Calculated properties

1. rhombohedral intermetallic Ba2PtPdGa6 [#166], (11-20) facet, 9.8 Å film: DFT-r2SCAN (remark: doubtful: the cell's symmetry or starting geometry may have kept it from a lower structure) density of states within about 0.2 eV of the Fermi level 0.403 states/eV per atom
2. SrPSe3 [P21/c], (100) surface, 11.5 Å film: MACE-MPA-0 (machine-learned potential) surface energy 0.2 J/m²
3. Fe4Co3Pd [I41/amd], (110) surface, 10.2 Å film: TM (remark: doubtful: it includes the strain energy of another functional's geometry) surface energy 2.6 J/m²
4. SrBiO3 [C2/m]: DFT-PBEsol volume 16 Å³ per atom; vs measured: SrBiO3 (P21/c): volume = 15.38 Å³/atom (diffraction)
5. TiMo3S7Se [Pm], neutral S-on-Mo antisite (next to 5 S and 1 Se), 24-atom cell, from the pure elements: HSE06+D3(BJ) (remark: doubtful: it includes the strain energy of another functional's geometry) formation energy 5.8 eV
6. Ti5Ge2Si [Fmmm], neutral Si-on-Ge antisite, 32-atom cell, from the pure elements: MACE-MPA-0 (machine-learned potential) formation energy -0.3 eV
7. orthorhombic CuSbS [#62]: DFT-HSE06 calculated band gap 0.7 eV
8. Rb2CdF2Cl2 [I4/mmm], (100) surface, 11.4 Å film: DFT (LDA) ionization energy 6.0 eV
9. hexagonal intermetallic WAl5 [#182]: vdW-DF2 density of states within about 0.4 eV of the Fermi level 0.193 states/eV per atom
10. KScTi2O6 [C2/c]: DFT-r2SCAN hole mass (harmonic mean over directions) 2.736 m_e
11. orthorhombic K5H4F [#71], (100) facet, 3.9 Å film: DFT-HSE06 distance between the film's outermost nuclei 1.758 Å, shortest distance between two atoms 2.458 Å
12. orthorhombic intermetallic Ca2CdBi2 [#36]: DFT-r2SCAN formation energy -0.8 eV per atom
13. cubic intermetallic V3Ni [#223], Pb(V) center, 1 in 24: DFT-PBEsol density of states within about 0.4 eV of the Fermi level 1.238 states/eV per atom
14. SbSe2, Bi(Se) center (3-fold site) in a sheet, 1 in 48: DFT-PBEsol (remark: doubtful) work function 4.9 eV
15. zinc-blende AlAs [F-43m], (110) surface, 12.1 Å film: PBEsol+D3(BJ) (remark: doubtful: it includes the strain energy of another functional's geometry) surface energy 1.1 J/m²
16. CsTl4I5 [Immm], (001) surface, 12.5 Å film: DFT-r2SCAN ionization energy 5.5 eV
17. rhombohedral intermetallic CoNi2Zn [#166], (11-20) facet, 6.3 Å film: DFT-r2SCAN magnetic moment 0.8 μB per atom
18. tetragonal In6PAs3Sb2 [#115], neutral P(i) center, 24-atom cell: DFT-r2SCAN largest shift of a host atom 1.137 Å
19. tetragonal AgFeAsO4 [#82]: DFT-HSE06 magnetic moment 0.6 μB per atom
20. rhombohedral CdInSbS [#160]: HSEsol calculated smallest direct gap 0.150 eV
21. Cd2Zn2S3Se [R3m], (11-20) surface, 8.0 Å film: DFT-HSE06 ionization energy 6.5 eV
22. triclinic magnesium manganese tin bromide Mg3MnSn2Br18 [#2]: DFT-PBEsol (remark: doubtful: it relaxed to a cell whose proportions differ from the given one's by over 8%) hole mass (harmonic mean over directions) 0.605 m_e, largest spin moment on one atom 2.843 μB, energy of mixing from MgSnBr6 and MgMnBr6 in the R-3 structure 4.221 meV/atom
23. hexagonal CaHSBr [#186], (11-20) facet, 10.8 Å film: TASK ionization energy 6.5 eV
24. orthorhombic intermetallic V5Ni [#65]: DFT-r2SCAN volume 13 Å³ per atom
25. Fr4OCl2, (100) slab, about 14 Å thick (on the ordered crystal's own axes): HISS+SOC electron affinity 1.3 eV
26. orthorhombic platinum antimonide Pt3Sb2 [#72], (110) facet, 22.3 Å film: DFT-r2SCAN work function 4.6 eV
27. Ti8Cd3Cu [C2/m]: PET-MAD-S 1.6 (machine-learned potential) elastic Debye temperature 339.4 K
28. cubic aluminum fluoride, neutral He(i) center, 64-atom cell, Al-rich: TM (remark: doubtful: it includes the strain energy of another functional's geometry) formation energy 0.0 eV
29. NbCoNiAl [F-43m], neutral Al-on-Ni antisite, 32-atom cell, from the pure elements: DFT-r2SCAN (remark: doubtful) formation energy 0.8 eV
30. Ta2Mo5 [R-3m], (0001) surface, 12.8 Å film: DFT-HSE06 work function 3.9 eV
31. rhombohedral hafnium zinc carbide Hf2ZnC [#166], (11-20) facet, 9.7 Å film: DFT-PBEsol work function 3.3 eV
32. cubic barium chromium niobium oxide Ba2CrNbO6 [#225]: LDA+U (remark: not the ground state) largest spin moment on one atom 2.820 μB